Calculations on monoclinic Na2FeAlSi4O12 (C2) with r2SCAN+U (remark: without LO-TO splitting) yield a top zone-centre optical mode of 1063 cm-1. With Boltzmann equation in the hybrid HSE06, we obtain for ullmannite-type IrSbSe a relative coherence contribution to the lattice thermal conductivity at 300 K (BTE, HSE06) of 0.40 %, a ratio of maximum to minimum directional lattice thermal conductivity at 300 K from the Boltzmann transport equation with HSE06 of 1.00, a smallest principal value of the HSE06 BTE lattice thermal conductivity tensor at 300 K of 21.21 W/(m·K), a mode-averaged relative phonon linewidth ⟨Γ/ω⟩ (HSE06 + BTE, 300 K) of 0.21 % and a κl,avg (HSE06, T = 300 K) of 21.21 W/(m·K). With r2SCAN, we obtain for rhombohedral HgGa4As4Se (R3m) a bulk modulus B of 67 GPa. With r2SCAN+rVV10, we obtain for Na4As3 (Cmcm) a formation enthalpy of -0.52 eV atom⁻¹. With r2SCAN+rVV10, we obtain for NaCl-type ScSb a formation enthalpy of -1.13 eV atom⁻¹. Experimentally, ScSb (Fm-3m) has a formation enthalpy of -224 kJ/mol (298 K, direct synthesis calorimetry). With HSE06, we obtain for orthorhombic Ca3VO6 (Cmc21) a calculated Eg^dir of 2.48 eV. Calculations on Ca3GeN (Pm-3m) (wavelength: 633, thickness: 10) with PBEsol, from the optical spectrum yield a plasma frequency of the Drude term of 2.86 eV. Calculations on a (100)-oriented surface of orthorhombic Cs2TeO4 (Pnma) with r2SCAN yield a specific surface energy of 0.24 J/m². Calculations on ScZr3N4 (Cmmm) (spin-orbit: if heavy) with r2SCAN yield a r2SCAN electron-phonon resistivity at 300 K in the lowest-resistivity direction, including any SOC correction of 14.76 μΩ·cm, a resistivity anisotropy ρ_max/ρ_min (r2SCAN, with any spin-orbit correction) of 1.22, a phonon-limited resistivity at 77 K from the Ziman formula (r2SCAN, including any spin-orbit correction) of 1.34 μΩ·cm, a (1/ρ)(dρ/dT) of the phonon-limited resistivity at 300 K in r2SCAN with any SOC correction of 0.440 % per K, a r2SCAN Drude scattering time τ of electrons at 300 K, including any SOC correction of 6.0 fs and a Drude plasma frequency from r2SCAN, SOC-corrected where applicable of 7.02 eV. Calculations on rhombohedral MnZrO3 (R-3) with r2SCAN yield a shear modulus μ of 53 GPa and an elastic modulus (E) of 144 GPa. Calculations on orthorhombic Ga5As3Te3 (Pmm2) with Boltzmann equation in r2SCAN (remark: without scattering by electrons) yield a κL,max/κL,min at 300 K (r2SCAN, BTE) of 2.43, a lattice contribution to the thermal conductivity along the least conducting axis at 300 K, calculated by solving the BTE with the r²SCAN functional of 4.34 W/(m·K) and a κl,avg (300 K, phonon BTE, r2SCAN) of 6.69 W/(m·K). Calculations on La3Mg7Tl4 (C2/m) with r2SCAN yield a crystallographic density Dx of 6.30 g/cm³, a ΔE vs. competing phases of 10 meV/atom, a cohesive energy Ec of 2.63 eV atom⁻¹ and an electronic density of states at the Fermi level N(EF) of 0.42 per eV per atom. Calculations on hexagonal Nd5CuBi3 (P63/mcm) with r2SCAN+rVV10 (remark: 4f moments left out; the magnetic order is undecided) yield a max. atomic moment of 0.08 μ_B, a magnetization of 0.04 T, a magnitude of the spin polarization at the Fermi level of 6 % and an energy advantage of parallel spin alignment over the best alternative arrangement of 2 meV per magnetic atom. Calculations on Bi2OS2 (P4/nmm) (temperature: 300, carriers: electrons, doping: 19) with phonons at Γ and the response to a field (r2SCAN+rVV10) yield a static dielectric constant εs (AMSET input) of 135.9 and a polar phonon effective energy ħω_eff of 31 meV. Calculations on a (10-10)-oriented surface of hexagonal Sc6FeTe2 (P-62m) with r2SCAN yield a specific surface energy of 0.79 J/m². Calculations on Mg2Ni2Ge (C2/c) with r2SCAN yield a transport spin polarization (negative if minority spins dominate) of 0.00 %, a smallest principal plasma frequency of 3.38 eV, a ħω_p (largest principal component) of 5.14 eV, a resistivity–MFP product of 14.2 10⁻¹⁶ Ω m², a best-axis resistivity scaling figure of merit ρ0 × λ of 10.3 10⁻¹⁶ Ω m² and a (ρλ)_max (worst axis) of 18.7 10⁻¹⁶ Ω m². With Boltzmann equation in r2SCAN+rVV10, we obtain for AlGeTe3 (R-3) (temperature: 300) a κl,avg (300 K, phonon BTE, r2SCAN) of 3.83 W/(m·K), a lattice contribution to the thermal conductivity along the least conducting axis at 300 K, calculated by solving the BTE with the r²SCAN functional of 1.13 W/(m·K), a κL,max/κL,min at 300 K (r2SCAN, BTE) of 4.56, a mean fractional phonon linewidth ⟨Γ/ω⟩ at T = 300 K from r²SCAN of 2.2 % and a relative coherence contribution to the lattice thermal conductivity at 300 K (BTE, r2SCAN) of 3.21 %. Calculations on a (131)-oriented surface of monoclinic ScTi2N2 (C2/m) with r2SCAN yield a work function Φ of 2.94 eV. Calculations on the (310) surface of Ca3CdTe4 (P-43m) with r2SCAN+rVV10 yield a specific surface energy of 0.51 J/m². Calculations on a (100)-oriented surface of tetragonal Ta8Fe (I4/mmm) with r2SCAN yield a specific surface energy of 2.80 J/m². Calculations on defect chalcopyrite ZnGa2Se4 with r2SCAN yield a formation enthalpy of -0.77 eV atom⁻¹. With r2SCAN+rVV10, we obtain for tetragonal RbLiZnTe2 (I-4m2) a calculated Eg^dir of 2.09 eV. With r2SCAN+rVV10, we obtain for monoclinic Be2Si2AsP3 (C2) a volume per atom of 17.1 Å³ per atom. With r2SCAN+rVV10, we obtain for monoclinic CuGeSiP3 (Cc) a formation enthalpy of -0.20 eV atom⁻¹.